Calculated properties

Calculations on the (11-20) facet of trigonal MgPb2SSe2 (space group P3m1, No. 156) (10.2 Å slab) with sX-LDA yield a theoretical Eg (direct) of 1.775 eV.
Calculations on V(Ba)^0 (site 2 of 2) in trigonal Ba3Hf2O9Y (space group P-3m1, No. 164) (30-site supercell, all Δμ = 0 relative to the elemental phases) with r2SCAN+rVV10 yield a ΔEf of 10.28 eV.
With DFT (PBEsol), we obtain for tetragonal AuNiPd2 (space group P4/mmm, No. 123) a lowest zone-centre optic mode frequency (negative when imaginary) of 89.57 cm-1.
With DFT-LDA, we obtain for the (10-10) facet of trigonal RhRu2 (space group P-3m1, No. 164) (9.3 Å slab) (remark: doubtful: it includes the strain energy of another functional's geometry) a surface energy of 3.46 J m-2.
Calculations on 6H-CSi with DFT-LDA yield a theoretical largest energy gap near the Fermi level of 1.972 eV and a theoretical energy gap between occupied and unoccupied states of 1.972 eV. Experimentally, CSi (P63mc) has a band gap of 3.0 eV (6H, indirect).
With rev-vdW-DF2, we obtain for orthorhombic Ag4ScY (space group Cmmm, No. 65) (remark: doubtful: it includes the strain energy of another functional's geometry) a heat of formation of -0.33 eV/atom.
Calculations on a (010)-oriented slab of BaGa2Si2Sr2 (around 12 Å in thickness, indices relative to the ordered structure's axes) with DFT (PBEsol) yield a density of electronic states g(E) within roughly 0.2 eV on either side of the Fermi level of 0.589 states/eV per atom.
Calculations on the (10-10) facet of hexagonal Sb2Sc6W (space group P-62m, No. 189) (19.6 Å slab) with hybrid DFT (HSE06) yield an E_vac − EF of 2.94 eV.
Calculations on Ga(Mn) in L12 MnPt3 (1/8 substitution) with DFT-LDA yield a density of electronic states g(E) within roughly 0.4 eV on either side of the Fermi level of 0.798 states/eV per atom, a spin polarization near the Fermi level of 36.77 %, a M_tot per cell of 28.58 μ_B and a highest spin magnetic moment among all atomic sites of 3.631 μ_B.
With vdW-DF-cx, we obtain for fcc Co a density of electronic states g(E) within roughly 0.4 eV on either side of the Fermi level of 1.185 states/eV per atom, a spin polarization near the Fermi level of -65.95 % and a highest spin magnetic moment among all atomic sites of 1.626 μ_B. Experimentally, Co (cubic close-packed (fcc), nanocrystalline, Fm-3m) has an ordered moment of 1.8 μB (film, 21.6 nm, for Co, 300 K, SQUID magnetometry).
With DFT (r2SCAN), we obtain for rhombohedral ordered Ba0.5Sr0.5Te (space group R-3m, No. 166) a heat of formation of -2.08 eV/atom.
With hybrid DFT (HSE06), we obtain for monoclinic Cd2Mg2Se3Te (space group C2, No. 5) a crystal density of 4.531 g cm⁻³, an average nearest-neighbor distance ⟨dNN⟩ of 2.626 Å, a lattice parameter a of 13.76 Å, a cell parameter along the b axis of 6.161 Å, a c-axis lattice parameter of 6.160 Å and a lattice angle β of the conventional cell of 116.4 deg.
Calculations on the (110) surface of TaSi2C3 (space group Cmc21) (4.9 Å film) with DFT (r2SCAN) yield a density of electronic states g(E) within roughly 0.2 eV on either side of the Fermi level of 0.330 states/eV per atom.
Calculations on a (11-20)-oriented slab of IrNiSrZn (ca. 8 Å thick, outermost iridium exchanged for ruthenium) with hybrid DFT (HSE06) yield a density of electronic states g(E) within roughly 0.2 eV on either side of the Fermi level of 0.348 states/eV per atom, a spin polarization near the Fermi level of -9.88 % and a highest spin magnetic moment among all atomic sites of 1.219 μ_B.
With DFT (PBEsol), we obtain for orthorhombic Co6CuTi5 (space group Immm, No. 71) (remark: without LO-TO splitting) a top zone-centre optical mode of 317 cm-1.
With DFT (r2SCAN), we obtain for rhombohedral Pb3S4Sn (space group R-3m, No. 166) a lattice parameter a of 4.196 Å and a c-axis lattice parameter of 41.13 Å.